Simulation summary

crystal & symmetry & system & method & remark & result & measured \\
\hline
rhombohedral InRhTe$_2$ (indium rhodium telluride) & R$\bar{3}$m & lattice parameters set to AuRhTe$_2$ values & DFT (r2SCAN) & - & resistivity times mean free path, ρλ (in the basal plane) 16.82 10⁻¹⁶ Ω m²; resistivity times mean free path, ρλ (along c) 36.65 10⁻¹⁶ Ω m² & - \\
monoclinic Ba$_4$S$_5$Se & Cm & - & DFT (PBEsol) & - & static dielectric constant 19.6 & - \\
Heusler Pd$_2$ScSn & - & - & hybrid DFT (HSE06) & doubtful: it includes the strain energy of another functional's geometry & formation energy -1.08 eV/atom & - \\
rhombohedral MgVI$_4$ (magnesium vanadium iodide) & R$\bar{3}$m & - & PET-OMat-S+D3(BJ) (machine-learned potential) & - & lowest optical phonon at the zone centre (negative if imaginary) 14.71 cm⁻¹ & - \\
orthorhombic Al$_4$As$_3$P & Amm2 & - & PET-OMat-S (machine-learned potential) & - & shear modulus (Hill average) 40.86 GPa; Young's modulus (Hill average) 102.8 GPa; Poisson's ratio (Hill average) 0.257; Vickers hardness (empirical estimate) 6.169 GPa; longitudinal speed of sound in a polycrystal 6.152 km/s; transverse speed of sound in a polycrystal 3.516 km/s & - \\
tetragonal Ga$_3$Al$_4$As$_7$ (gallium aluminum arsenide) & I$\bar{4}$m2 & - & DFT (r2SCAN) & - & volume 22.8 Å³/atom & - \\
trigonal PSi & P$\bar{3}$m1 & - & HSE06+D3(BJ) & - & theoretical band gap 0.79 eV & PSi (Cmc21): band gap = 1.71 eV \\
orthorhombic Ag$_2$GeTe$_3$ & Cmc2$_1$ & - & DFT (r2SCAN) & - & highest zone-centre vibration of the computed cell 232.4 cm⁻¹ & - \\